Simulation summary

Task: estimate the AM05 result for VCuO2 in P63/mmc (on the lattice of ScCuO2).
Answer: calculated bandgap energy 0.0 eV

Task: estimate the optB86b-vdW result for Ti2Nb2WRu3 in I4mm.
Answer: density of states within about 0.4 eV of the Fermi energy 0.646 states/eV per atom

Q: What does r2SCAN+D3(BJ) give for C2H4N2S2 in P21/c?
A: The conduction-band effective mass is 1.19 m0.

Q: What does DFT-r2SCAN give for GaAl2Bi3 in P3m1?
A: The volume is 32 A^3/atom.

Task: estimate the DFT-PBEsol result for AuAlTiSe4 in I-4 (remark: without LO-TO splitting).
Answer: highest optical phonon frequency at Γ 343 1/cm

In experiments on RbMnSb (P4/nmm), the volume is 31.60 Å³/atom (diffraction).
Task: estimate the BEEF-vdW result for RbMnSb in P4/nmm.
Answer: volume 33 A^3/atom

Q: What does r2SCAN+D4 give for BaSrCuAsO in P-1?
A: The directional harmonic mean hole mass ⟨1/mh*⟩⁻¹ is 0.368 m0.

Q: What does HSE03+SOC give for Mg4Zn2STe5 in P3m1 (lattice fixed to that of Mg4Sn2STe5)?
A: The density of states within about 0.4 eV of the Fermi energy is 0.119 states/eV per atom.

Q: What does r2SCAN+D3(BJ) give for GeBr4 in I-42m (at p = 3 GPa)?
A: The conduction-band effective mass is 0.81 m0.

Q: What does BLYP give for Sr4Au3Sb in I4/mmm (+1% (001) biaxial strain)?
A: The density of states within about 0.2 eV of the Fermi energy is 0.583 states/eV per atom.

Q: What does BEEF-vdW give for CrAu4Mg3 in I4/mmm (remark: not the ground state)?
A: The ΔEf is -0.4 eV atom⁻¹.

Q: What does vdW-DF-cx give for ordered NiMo0.75W0.25Se4 in C2?
A: The density of states within about 0.4 eV of the Fermi energy is 0.622 states/eV per atom.